Calculated properties

With r²SCAN, we obtain for neptunium telluride (Np2Te5) (#137) (uniaxially strained by +1.5% along [110]) an atomic volume of 30.1 Å3/atom.

Calculations on vanadium cobalt silicide (V5CoSi2) (#115) with GGA-PBEsol yield an atomic volume of 12.1 Å3/atom.

Calculations on LaCoPb6 (P4/mmm) with PET-OMat-S (machine-learned potential) yield an atomic volume of 30.2 Å3/atom.

With r²SCAN, we obtain for barium ruthenium lead sulfide (Ba2RuPbS6) (#123) (pressurized to 3 GPa) an atomic volume of 24.1 Å3/atom.

With PET-MAD-S 1.6 (machine-learned potential), we obtain for orthorhombic inverse perovskite Ca3OSi (#62) an atomic volume of 20.7 Å3/atom. Experiment gives Ca3OSi (Pnma) a volume of 20.98 Å³/atom (diffraction).

Calculations on Ba2PbZr3O9 (C2) with GGA-PBEsol yield an atomic volume of 14.6 Å3/atom.

With PET-OMAD-S (machine-learned potential), we obtain for tantalum selenide (Ta2Se3) (#11) an atomic volume of 19.4 Å3/atom.

With EAM (force field), we obtain for the Co-Ni-Cu compound Co3NiCu2 (#99) (-0.5% (001) biaxial strain) an atomic volume of 11.3 Å3/atom.

Calculations on the Ni-Au-In-Bi compound Ni2Au2In5Bi (#156) with HSE (remark: doubtful: it relaxed to a cell whose proportions differ from the given one's by over 8%) yield an atomic volume of 21.0 Å3/atom.

With EAM (force field), we obtain for the Ti-Pd compound TiPd7 (#187) an atomic volume of 15.3 Å3/atom.

Calculations on Ag2PbGeO4 (P-6m2) with r²SCAN yield an atomic volume of 15.9 Å3/atom.

With PET-OMAD-S (machine-learned potential), we obtain for Bi2ClS4Y (#12) an atomic volume of 23.5 Å3/atom.

With HSE, we obtain for MgAgAs-type GePtTi (-1.2% (110) biaxial strain) an atomic volume of 17.1 Å3/atom.

Calculations on Sc3GaSb4Se4Te8 (Pm) with vdW-DF2 (remark: doubtful: this method may have relaxed the cell to another structure than the given one) yield an atomic volume of 33.9 Å3/atom.

With PET-OMat-S (machine-learned potential), we obtain for V2CoNi2Si4 (P3m1) an atomic volume of 13.5 Å3/atom.

With DFT-LDA, we obtain for strontium calcium magnesium hydride (SrCaMgH6) (#156) an atomic volume of 10.5 Å3/atom.

With PET-OMat-S+D3(BJ) (machine-learned potential), we obtain for Mg4Se2I3Br (Cm) an atomic volume of 26.8 Å3/atom.

Calculations on the Fe-Co-Pt compound FeCoPt (#194) (pressurized to 6 GPa) with r²SCAN yield an atomic volume of 12.6 Å3/atom.

Calculations on Al2AsGa4N3P2 (#146) (+1.6% (0001) biaxial strain) with r²SCAN yield an atomic volume of 16.0 Å3/atom.

With GGA-PBEsol, we obtain for the Ba-Sr-La-Sn compound Ba5SrLa2Sn8 (#139) an atomic volume of 33.9 Å3/atom.

With r²SCAN, we obtain for the Hf-Pd compound HfPd8 (#139) (uniaxially strained by +1% along [001]) an atomic volume of 15.4 Å3/atom.

With PET-OMat-S (machine-learned potential), we obtain for Pb4SSe4Sr (#71) an atomic volume of 29.7 Å3/atom.

With HSE, we obtain for Au3Mg (I4/mmm) (-1% uniaxial strain along [001]) an atomic volume of 17.4 Å3/atom. Measurements on unstrained Au3Mg (Cmcm) find a volume of 16.92 Å³/atom (diffraction).

Calculations on Y6Sc2O (Fm-3m) with GGA-PBEsol yield an atomic volume of 25.7 Å3/atom.

Calculations on molybdenum indium silicide (Mo6InSi) (#123) with GGA-PBEsol yield an atomic volume of 15.4 Å3/atom.

With PET-OMat-S (machine-learned potential), we obtain for beta-BW (uniaxially strained by +1.6% along [010]) an atomic volume of 10.6 Å3/atom. Experiment gives unstrained BW (I41/amd) a volume of 10.27 Å³/atom (diffraction).

With r²SCAN, we obtain for ordered InP0.8Sb0.2 (#119) an atomic volume of 27.5 Å3/atom.

With SOGGA, we obtain for GePb6Si5 (#156) an atomic volume of 29.1 Å3/atom.

Calculations on the Cr-Co compound Cr2Co3 (#139) (pressurized to 5 GPa) with GGA-PBEsol yield an atomic volume of 10.1 Å3/atom.

With GGA-PBEsol, we obtain for the Ti-Fe-Al compound Ti2Fe3Al (#123) (uniaxially strained by +2% along [001]) an atomic volume of 12.3 Å3/atom.

With r²SCAN, we obtain for ordered YP0.2As0.8 (#71) an atomic volume of 24.3 Å3/atom.

With GGA-PBEsol, we obtain for ordered W0.2Mo0.8 (#12) an atomic volume of 15.4 Å3/atom.